Relaxed structures from a DFT study of BAs (F-43m) with Ge on 3.12% of the B sites (1.1×10²¹ cm⁻³); periodic array of neutral dopants, at the undoped r2SCAN lattice

They can include metastable forms, forms that only their symmetry keeps from distorting, and reference structures, such as a clean host or a free molecule. Many lattices were held, and may come from another functional.

A doped cell (32 As, 31 B and 1 Ge atoms), relaxed in r2SCAN on the undoped crystal's lattice:
64
Lattice="9.5689 0 0 0 9.5689 0 0 0 9.5689" pbc="T T T"
B 7.14 2.429 0.003
B 2.432 7.137 0.004
Ge 0.003 9.567 -0.001
As 5.977 1.194 1.195
As 3.609 3.606 1.197
As 8.374 3.592 1.195
As 1.198 5.973 1.194
As 5.962 5.959 1.197
As 3.595 8.371 1.195
As 1.338 1.335 1.336
As 8.235 8.231 1.334
B 7.14 0.003 2.429
B 4.789 2.392 2.393
B 9.565 2.429 2.429
B 2.396 4.785 2.393
B 7.176 4.78 2.393
B 0.007 7.136 2.429
B 4.783 7.173 2.393
B 2.432 9.562 2.43
As 3.609 1.196 3.607
As 8.374 1.194 3.592
As 1.199 3.606 3.607
As 5.982 3.586 3.587
As 3.59 5.979 3.587
As 8.372 5.959 3.607
As 1.197 8.371 3.592
As 5.962 8.369 3.607
B 2.395 2.392 4.786
B 7.176 2.392 4.78
B 0.001 4.782 4.783
B 4.786 4.782 4.783
B 2.396 7.172 4.78
B 7.176 7.173 4.786
B 0.001 9.567 4.783
B 4.786 9.567 4.783
As 1.197 1.194 5.975
As 5.962 1.196 5.96
As 3.59 3.586 5.979
As 8.372 3.606 5.96
As 1.199 5.959 5.959
As 5.982 5.979 5.979
As 3.609 8.369 5.96
As 8.374 8.371 5.975
B 2.432 0.002 7.137
B 0.006 2.428 7.138
B 9.565 7.136 7.137
B 7.139 9.562 7.137
B 4.783 2.392 7.173
B 2.396 4.78 7.173
B 7.176 4.785 7.173
B 4.788 7.172 7.173
As 8.234 1.334 8.232
As 1.338 8.231 8.231
As 3.595 1.194 8.371
As 1.197 3.592 8.371
As 5.962 3.606 8.37
As 3.609 5.959 8.37
As 8.374 5.974 8.371
As 5.976 8.371 8.371
B 2.432 2.429 9.562
B 0.001 4.783 9.567
B 4.786 4.782 9.568
B 7.14 7.136 9.562
B 4.786 9.567 9.568
